crystal; symmetry; case; theory; remark; result; lab value
ZrGe2SSe5; Cm; -; HSE06+D3; -; mean atomic volume 24.5 Å³/atom; -
ordered Ta₀.₅Nb₀.₅Co₂Mo; P4̄m2, #115; +1.5% isotropic strain within the (001) plane; LAK; -; DOS within ~0.2 eV of E_F 1.301 states/eV per atom; -
IrCoAl2; P4/mmm; +3% biaxial strain in the (001) plane, other dimensions held; WC; -; net magnetization 0.07 μB/atom; -
Co₃Ag₃Mo₂; Amm2, #38; [010] axis strained uniaxially by +3%; EAM (force field); -; mean atomic volume 15.1 Å³/atom; -
HfScNO₂; I2₁2₁2₁, #24; +2% isotropic strain within the (001) plane; DFT-PBEsol; -; conduction-band effective mass 0.64 m0; -
tetragonal MoBaO₄; -; [100] axis strained uniaxially by +1.5%; DFT-PBEsol; -; mean atomic volume 16.4 Å³/atom; unstrained MoBaO4 (I41/a): volume = 16.67 Å³/atom (298 K, diffraction)
MoV₂SrO₈; C2/m, #12; -; DFT (r2SCAN); -; net magnetization 0.17 μB/atom; -
ordered Cd₀.₅Zn₀.₅Se₀.₅Te₀.₅; Pmm2, #25; -; DFT (LDA); -; "G_H 20.67 GPa; Hill-averaged Young's modulus 55.20 GPa; ν_H 0.335; longitudinal wave velocity of the polycrystalline aggregate 3.780 km/s; isotropic aggregate V_S 1.883 km/s"; -
Ga₃PAs₂; I4̄m2, #119; -; WC; -; calculated E_g 0.72 eV; -
YGaO3; Pm-3m; -; mBEEF; -; mean atomic volume 10.9 Å³/atom; -
Ni₃IrTi₄; R3̄m, #166; -0.8% isotropic strain within the (0001) plane; DFT (r2SCAN); -; "lattice constant a 4.227 Å; unit cell dimension c 21.18 Å; crystallographic density D_x 8.508 g/cc; nearest-neighbor distance averaged over all atoms 2.549 Å; shortest Ir–neighbor distance in the first coordination shell 2.631 Å; distance from iridium to the furthest atom in its first coordination sphere 2.919 Å"; -
Ni₂PtFe₆; P3̄m1, #164; -; DFT (r2SCAN); -; "DOS within ~0.2 eV of E_F 0.877 states/eV per atom; spin polarization near the Fermi level -68.97 %; maximum local spin moment 2.948 μ_B"; -
Sn₂PbBaO₆; Pmm2, #25; -; hybrid DFT (HSE06); -; calculated minimum direct band gap 3.304 eV; -
CdAu₅Pd₆; P2/m, #10; -; DFT (r2SCAN); doubtful: the average over energy may be far from the value at the Fermi level itself, and can even change the other way; DOS within ~0.4 eV of E_F 0.659 states/eV per atom; -
Cd₁₀Au₃AgMg₂; Cm, #8; -; PET-MAD-S 1.6 (machine-learned potential); -; ΔH_f -0.17 eV/atom; -
CuLaF₆; R3̄m, #166; keeping the AcCuF₆ lattice; PBEsol+DMFT; -; "largest lasting magnetic moment of any d shell in the paramagnetic regime 1.790 μ_B; largest instantaneous d-electron local moment 1.839 μ_B"; -
VB₄; Immm, #71; -; N12; without LO-TO splitting; highest Γ-point phonon frequency 864 cm-1; -
Cu₂BaO₂; I4₁/amd, #141; -; rigid-ion Morse (force field); doubtful: it relaxed to a cell whose proportions differ from the given one's by over 8%; mean atomic volume 16.0 Å³/atom; volume = 16.48 Å³/atom (diffraction)
Co5PtCu; I4mm; -; DFT (r2SCAN); -; net magnetization 1.36 μB/atom; -
Ru₄AgIr₂; Imm2, #44; 6 GPa; DFT (LDA); -; DOS within ~0.2 eV of E_F 0.962 states/eV per atom; -
C₁₃H₁₀N₄O₅; C2, #5; 1 GPa; HISS; -; calculated E_g 3.16 eV; -
Bi₄ScSe₇; P3̄m1, #164; -; r²SCAN+rVV10; -; DOS within ~0.4 eV of E_F 0.488 states/eV per atom; -
GaLiSe₂; Ibam, #72; -; PET-OMat-S+D3(BJ) (machine-learned potential); -; ΔH_f -0.83 eV/atom; -
Co8InGaAl6; Fmmm; -; MACE-MPA-0 (machine-learned potential); -; ΔH_f -0.44 eV/atom; -